{"formula": "GeAs4S7", "sg": "P-3m1, trigonal", "xc": "r²SCAN+rVV10", "volume [Å³ per atom]": 20.1}
{"formula": "Pd4Ni3Sn2", "sg": "C2/m", "xc": "PET-OMat-S (machine-learned potential)", "bulk modulus [GPa]": 156}
{"formula": "Ni8N", "sg": "Fm-3m, cubic", "case": "no spin", "xc": "TASK", "density of states within about 0.2 eV of the Fermi level [states/eV per atom]": 1.390}
{"formula": "AgCl3", "sg": "R-3m, rhombohedral", "xc": "GFN1-xTB (tight binding)", "volume [Å³ per atom]": 25.9}
{"formula": "Sn6Ru5Mn", "sg": "C2/m, monoclinic", "xc": "r²SCAN", "volume [Å³ per atom]": 19.7}
{"formula": "orthorhombic sodium tetrafluoroborate", "case": "-1.2% uniaxial strain along [001]", "xc": "GGA-PBEsol", "volume [Å³ per atom]": 11.9, "lab value": "unstrained NaBF4 (Cmcm): volume 12.11 Å³/atom (diffraction)"}
{"formula": "Sc3Cu4", "sg": "I4/mmm", "case": "+1.6% biaxial strain in the (001) plane", "xc": "HSE", "density of states within about 0.2 eV of the Fermi level [states/eV per atom]": 0.380, "spin polarisation near the Fermi level [%]": 16.65, "largest spin moment on one atom [μB]": 0.314, "energy relative to the unstrained cell [meV/atom]": 3.350, "mean in-plane stress, positive in tension [GPa]": 1.906}
{"formula": "CdMg2S2Te", "sg": "Cmc21, orthorhombic", "case": "+3% biaxial strain in the (001) plane", "xc": "r²SCAN", "electron effective mass [electron masses]": 0.22}
{"formula": "SbNO2Cl6", "sg": "Cmmm, orthorhombic", "xc": "DFT-LDA", "remark": "doubtful: it includes the strain energy of another functional's geometry", "formation energy [eV per atom]": -0.63}
{"formula": "In2B4P3Sb3", "sg": "P3m1, trigonal", "xc": "GGA-PBEsol", "volume [Å³ per atom]": 18.5}
{"formula": "Hg2Be3Se3Te2", "sg": "Cm", "case": "+2% uniaxial strain along [010]", "xc": "GLLB-SC", "calculated band gap [eV]": 1.28}
{"formula": "BiAgCa", "sg": "P63mc, hexagonal", "xc": "DFT-LDA", "formation energy [eV per atom]": -0.65}
{"formula": "CeSi2 (cerium disilicide)", "sg": "I41/amd, tetragonal", "case": "on the lattice of PuSi2", "xc": "v2-sregTM", "calculated band gap [eV]": 0.00, "lab value": "unstrained CeSi2 (ThSi2 type, I41/amd): band gap 0 eV (a metal, no gap)"}
{"formula": "Zn3FeLu4", "sg": "P4/mmm, tetragonal", "xc": "r²SCAN", "elastic constant C33 [GPa]": 114.3, "elastic constant C44 [GPa]": 62.43, "Poisson's ratio (Hill average)": 0.260, "longitudinal speed of sound in a polycrystal [km/s]": 3.775, "transverse speed of sound in a polycrystal [km/s]": 2.150, "elastic Debye temperature [K]": 263.2}
{"formula": "Au2ClF3", "sg": "C2, monoclinic", "case": "+3.6% shear strain between [001] and [010]", "xc": "rev-vdW-DF2", "remark": "doubtful: the gap is so narrow that the bands may be crossed or inverted", "calculated band gap [eV]": 0.10}
{"formula": "In7Ni2Ca3", "sg": "Cmmm, orthorhombic", "xc": "GGA-PBE", "largest spin moment on one atom [μB]": 0.000}
{"formula": "PdGe2", "sg": "Cmce, orthorhombic", "xc": "vdW-DF2", "remark": "doubtful: it includes the strain energy of another functional's geometry", "formation energy [eV per atom]": 0.08}
{"formula": "GaRh6Mo", "sg": "P4/mmm, tetragonal", "case": "-1.2% uniaxial strain along [100]", "xc": "HSE", "calculated band gap [eV]": 0.00}
{"formula": "CdPb3SeTe3", "sg": "Cm, monoclinic", "xc": "PET-OMat-S (machine-learned potential)", "bulk modulus [GPa]": 32}
{"formula": "BaPb2Nb2O8", "sg": "R3m", "xc": "HSEsol", "calculated smallest direct gap [eV]": 5.017}
{"formula": "CdZn2Te3", "sg": "Cmc21, orthorhombic", "xc": "LAK", "electron effective mass [electron masses]": 0.12}
{"formula": "Bi4SrBaO12", "sg": "C2/m, monoclinic", "case": "+1.6% biaxial strain in the (001) plane, other dimensions held", "xc": "r²SCAN", "calculated band gap [eV]": 1.60}
{"formula": "ZnTe", "sg": "P4/nmm", "xc": "rVV10", "volume [Å³ per atom]": 28.2, "lab value": "ZnTe (F-43m): volume 28.22 Å³/atom (diffraction)"}
{"formula": "HfMoSi3C5", "sg": "P3m1", "xc": "RPA@r²SCAN", "formation energy [eV per atom]": 0.00}
{"formula": "WVB2", "sg": "Amm2, orthorhombic", "xc": "r²SCAN+rVV10", "density of states within about 0.2 eV of the Fermi level [states/eV per atom]": 0.423, "mean Fermi velocity [10⁵ m/s]": 4.856}
{"formula": "In2CdSiO6", "sg": "R3, rhombohedral", "case": "+1.5% uniaxial strain along [0001]", "xc": "evGW0@r²SCAN", "calculated band gap [eV]": 2.89}
{"formula": "Tl2Se (thallium(I) selenide)", "sg": "P-3m1, trigonal", "xc": "MACE-MPA-0 (machine-learned potential)", "shear modulus (Hill average) [GPa]": 6.12, "Young's modulus (Hill average) [GPa]": 15.78, "elastic constant C11 [GPa]": 27.28, "elastic constant C12 [GPa]": 9.27, "elastic constant C13 [GPa]": 8.91, "elastic constant C33 [GPa]": 12.69}
{"formula": "GaIn2Se2S", "sg": "P3m1, trigonal", "case": "at 1.5 GPa", "xc": "SevenNet-l3i5+D3(BJ) (machine-learned potential)", "volume [Å³ per atom]": 25.8}
{"formula": "TaW3S4Se4", "sg": "Imm2", "xc": "rVV10", "formation energy [eV per atom]": -0.73}
{"formula": "UAs", "sg": "Pm-3m", "xc": "MACE-MPA-0 (machine-learned potential)", "shear modulus (Hill average) [GPa]": 27.48, "Young's modulus (Hill average) [GPa]": 75.73, "elastic constant C11 [GPa]": 152.6, "elastic constant C12 [GPa]": 78.87, "elastic constant C44 [GPa]": 22.54, "Poisson's ratio (Hill average)": 0.378}
{"formula": "SnHf4Se6Te4", "sg": "P3m1, trigonal", "xc": "DFT-LDA", "remark": "doubtful: it includes the strain energy of another functional's geometry", "formation energy [eV per atom]": -0.95}
{"formula": "γ-In4Cu9", "case": "at 7.5 GPa", "xc": "DFT-LDA", "density of states within about 0.4 eV of the Fermi level [states/eV per atom]": 0.179}